DFT results

When SrIn2SnO6 (R3) is calculated with DFT-PBEsol (remark: without LO-TO splitting), the highest optical phonon frequency at Γ is 614 cm-1.
We ran HSEsol on YLa2Ag (P4/mmm, no. 123) (remark: without LO-TO splitting) and found that its highest optical phonon frequency at Γ is 143 cm-1.
We ran CHGNet 0.3.0 (machine-learned potential) on Pt5Sr (P6/mmm, no. 191) ((10-10) plane strained biaxially by +1.2%) (remark: without LO-TO splitting) and found that its highest optical phonon frequency at Γ is 170 cm-1.
We ran DFT-HSE06 on ScGa2AlO6 (R-3) (remark: without LO-TO splitting) and found that its highest optical phonon frequency at Γ is 709 cm-1.
We ran DFT-PBEsol on WYbF6 (Fm-3m, no. 225) (remark: without LO-TO splitting) and found that its highest optical phonon frequency at Γ is 597 cm-1.
When PtCuCaSi2 (I-4m2, no. 119) is calculated with DFT-PBEsol (remark: without LO-TO splitting), the highest optical phonon frequency at Γ is 413 cm-1.
When Hg3CdTe4 (I-42m, no. 121) ([001], [110] shear strain component = +4.5%) is calculated with DFT-PBEsol (remark: without LO-TO splitting), the highest optical phonon frequency at Γ is 150 cm-1.
We ran DFT-PBEsol on InZrSeS (R3m, no. 160) (remark: without LO-TO splitting) and found that its highest optical phonon frequency at Γ is 303 cm-1.
When InOCl (Pmmn) is calculated with rev-vdW-DF2 (remark: without LO-TO splitting), the highest optical phonon frequency at Γ is 609 cm-1.
We ran DFT-HSE06 on YGaCO (R-3m) (remark: without LO-TO splitting) and found that its highest optical phonon frequency at Γ is 671 cm-1.
When ZnCdSSe (P-4m2, no. 115) is calculated with DFT-r2SCAN (remark: without LO-TO splitting), the highest optical phonon frequency at Γ is 299 cm-1.
When gold monocyanide (AuCN) (P6mm, no. 183) is calculated with r²SCAN+D3(BJ) (remark: without LO-TO splitting), the highest optical phonon frequency at Γ is 2280 cm-1. When it is measured, the highest zone-centre phonon is 2236 cm⁻¹ (powder, infrared spectroscopy).
We ran DFT-r2SCAN on RbTlPdF3Br (Pm) (+1% biaxial strain in the (001) plane) (remark: without LO-TO splitting) and found that its highest optical phonon frequency at Γ is 500 cm-1.
When Ga4NAs3 (Pmm2, no. 25) (constrained to the Ga4NP3 lattice) is calculated with DFT-HSE06 (remark: without LO-TO splitting), the highest optical phonon frequency at Γ is 607 cm-1.
We ran HISS on full-Heusler GaMnCo2 (remark: doubtful; without LO-TO splitting) and found that its highest optical phonon frequency at Γ is 252 cm-1. When GaMnCo2 (Fm-3m) is measured, the highest zone-centre phonon is 260 cm⁻¹ (film, room-temperature infrared reflectance and transmittance).
When Ti3S5Se (Cm, no. 8) is calculated with rVV10 (remark: without LO-TO splitting), the highest optical phonon frequency at Γ is 347 cm-1.
We ran WC on AlGa2BP4 (P3m1, no. 156) ((10-10) plane strained biaxially by +3%) (remark: without LO-TO splitting) and found that its highest optical phonon frequency at Γ is 650 cm-1.
We ran SevenNet-0 (machine-learned potential) on NiCo2Si3P6 (C2, no. 5) (remark: doubtful: it relaxed to a cell whose proportions differ from the given one's by over 8%; without LO-TO splitting) and found that its highest optical phonon frequency at Γ is 454 cm-1.
We ran DFT-r2SCAN on InAuPd4 (C2/m, no. 12) (3 GPa) (remark: without LO-TO splitting) and found that its highest optical phonon frequency at Γ is 202 cm-1.
When Ni4PdCo (P3m1, no. 156) (ε_[11-20] = +1.2%, uniaxial) is calculated with DFT-PBEsol (remark: without LO-TO splitting), the highest optical phonon frequency at Γ is 299 cm-1.
When K2RbCsS2 (P4mm, no. 99) is calculated with DFT-PBEsol (remark: without LO-TO splitting), the highest optical phonon frequency at Γ is 193 cm-1.
We ran EAM (force field) on Pd3Ag (Pm-3m) (-1.5% biaxial strain in the (001) plane) (remark: without LO-TO splitting) and found that its highest optical phonon frequency at Γ is 211 cm-1.
When Cd3Ba3SbAs2H3 (R3, no. 146) (constrained to the Ba3Mg3SbAs2H3 lattice) is calculated with DFT-r2SCAN (remark: without LO-TO splitting), the highest optical phonon frequency at Γ is 1058 cm-1.
We ran DFT-PBEsol on Na3InI2Cl4 (P-1) (+2% biaxial strain in the (001) plane) (remark: without LO-TO splitting) and found that its highest optical phonon frequency at Γ is 218 cm-1.